DFT results

formula, symmetry, case, functional, remark, result, experiment
ordered In1.5Ga0.5S3, No. 146, (0001)-plane biaxial strain: -1.5%, r2SCAN, -, volume 20.9 Å³/atom, -
Nb4MoN5, No. 166, P = 5 GPa, PBEsol, -, lattice constant a 3.083 Å; lattice constant c 37.29 Å; density 8.726 g/cm³; mean distance to the nearest neighbour 2.165 Å; shortest distance from N to its first shell of neighbours 2.153 Å; longest distance from N to its first shell of neighbours 2.190 Å, -
In4GaAlN6, No. 8, -, LDA, -, mean electron mass 0.09 m_e, -
AlSb, -, -, rev-vdW-DF2, -, Poisson's ratio (Hill average) 0.254; Vickers hardness (empirical estimate) 4.359 GPa; longitudinal speed of sound in a polycrystal 4.627 km/s; transverse speed of sound in a polycrystal 2.657 km/s; elastic Debye temperature 282.1 K, "Poisson's ratio 0.268 (isotropic average of measured elastic constants), Knoop hardness 4 GPa, longitudinal speed of sound 4.85 km/s (298 K), transverse speed of sound 2.84 km/s, Debye temperature 292 K"
PbGeTi2O6, No. 107, (001)-plane biaxial strain: -1%, PBE, -, volume 13.9 Å³/atom, -
CsFe2SiAs, No. 107, ferromagnetic (001) planes stacked antiferromagnetically, PBEsol, -, net moment 0.00 μB/atom, -
SnO2, No. 15, -, PBEsol, -, density 5.206 g/cm³; mean distance to the nearest neighbour 1.972 Å; lattice constant a 9.745 Å; lattice constant b 5.521 Å; lattice constant c 7.291 Å; β of the conventional cell 101.4 °, "SnO2 (cassiterite, P42/mnm): density 7 g/cm³ (synthetic)"
VSn3S8, No. 166, -, r2SCAN, doubtful: it includes the strain energy of another functional's geometry, energy of formation -0.57 eV/atom, -
NiAs-type SnCu, No. 194, "uniaxially strained by -4.5% along [0001], zero transverse strain", LDA, doubtful, energy relative to the unstrained cell 25.16 meV/atom, -
LaScO3, No. 156, same cell size and shape as LaYO3, SevenNet-l3i5 (machine-learned potential), -, lowest optical phonon at the zone centre (negative if imaginary) 103.3 cm⁻¹, -
Fe6PtNi, No. 123, -, PET-OMat-S (machine-learned potential), doubtful: it relaxed to a cell whose proportions differ from the given one's by over 8%, lowest optical phonon at the zone centre (negative if imaginary) 112.9 cm⁻¹, -
Ti3HfCN3, Amm2, +2.25% biaxial strain in the (100) plane, r2SCAN, -, density of states within about 0.2 eV of the Fermi level 0.369 states/eV per atom, -